Simulation summary

Crystal	Symmetry	Case	measured	Functional	Remark	Result
NbSe2 (niobium(IV) selenide)	-	two-dimensional structure, in-plane εxx = εyy = -2.4%	-	r2SCAN	-	DOS within ~0.2 eV of EF 0.847 states/eV per atom; strain-induced change in total energy 18.03 meV atom⁻¹; mean in-plane 2D stress (positive = tensile) -3.441 N/m
Mg8S7Se	P3m1	-	-	PET-OMat-S (machine-learned potential)	-	volume 24 Å³ per atom
wurtzite carborundum	-	-	volume 10.34 Å³/atom (diffraction)	rVV10	-	volume 11 Å³ per atom
orthorhombic Ru7Ni3 intermetallic	Amm2	-	-	PET-OMat-S (machine-learned potential)	-	lowest zone-center optical phonon frequency (negative if imaginary) 81.72 cm^-1
tetragonal ordered Sc0.5In0.5N	P4/mmm	[001] axis strained uniaxially by +3%	-	SevenNet-0 (machine-learned potential)	without LO-TO splitting	highest-frequency Γ mode without LO–TO splitting 431 cm^-1
BaSb2O6	P-31m	on the lattice of SrSb2O6	-	LAK	-	calculated band-gap energy 4.0 eV
beta-gallium(III) nitride	-	-	band gap 3.3 eV (cubic)	vdW-DF-cx	-	calculated lowest direct band-gap energy E_dir 1.648 eV
rhombohedral Al4NPAs2	R3m	-	-	GFN1-xTB (tight binding)	-	bulk elastic modulus 73 GPa
tetragonal Mg14CuMnO16 (magnesium copper manganese oxide)	P4/mmm	(001) plane strained biaxially by -0.8%	-	PBEsol	-	volume 9 Å³ per atom
rhombohedral SnGe2N4	R3m	under +3.6% shear between [1-100] and [11-20]	-	PBEsol	-	mean nearest-neighbour distance 1.974 Å; smallest first-neighbour distance of nitrogen 1.903 Å; d_max from N to its first coordination shell 2.143 Å
Ti5SiN8	F-43m	+2% biaxial strain in the (001) plane, other dimensions held	-	PET-MAD-S 1.6 (machine-learned potential)	-	strain-induced change in total energy 13.71 meV atom⁻¹; avg. in-plane stress (+ = tension) 10.18 GPa
Cd4SSe2Te	P3m1	+2% biaxial strain in the (0001) plane, other dimensions held	-	Stillinger-Weber (force field)	-	lowest zone-center optical phonon frequency (negative if imaginary) 45.75 cm^-1